CdAs (space group Pbca, no. 61), (010) facet, 11.7 Å thick film by PW91 -> calculated band gap Eg 0.49 eV
TaNb₂Co₃Ge₂Si (space group Amm2, no. 38) by PBEsol -> calculated band gap Eg 0.00 eV
Janus SnSSe (space group P3m1) by r2SCAN+D3(BJ) -> calculated band gap Eg 1.00 eV; vs lab value: SnSSe (alloy, P-3m1): band gap = 1.59 eV (nanostructure, diffuse reflectance)
ordered Ge₀.₇₅Si₀.₂₅ (space group R3m, no. 160), (112̄0) facet, 4.0 Å layer with hydrogen surface passivation by HSE06@PBE -> calculated band gap Eg 2.78 eV
VF2 (space group P42/mnm), (001) surface, 4.9 Å film by PW91 -> calculated band gap Eg 0.00 eV
PtPdSi2 (space group P21/m), (001) surface, 18.2 Å film by r²SCAN -> calculated band gap Eg 0.00 eV
PbSiGe2 (space group Pmn21), (100) surface, 8.4 Å film by PBE -> calculated band gap Eg 0.20 eV
InLiO (space group P4/mmm, no. 123), (110) facet, 6.4 Å thick film by PBEsol -> calculated band gap Eg 0.00 eV
Li2TiSiO5 (space group P4/nmm) by HSE06 -> calculated band gap Eg 5.21 eV
AlN, (11-20) film, thickness ≈ 11 Å, Ga substituted for the outermost Al by PBE -> calculated band gap Eg 2.58 eV
AlCu (space group R3̄m, no. 166), (112̄0) facet, 5.5 Å thick film by PBEsol -> calculated band gap Eg 0.00 eV; vs lab value: bulk AlCu (C2/m): band gap = 0 eV (metallic, no gap)
PtSTe (space group P3m1, no. 156), (112̄0) facet, 7.7 Å thick film by PBE+rVV10L -> calculated band gap Eg 0.00 eV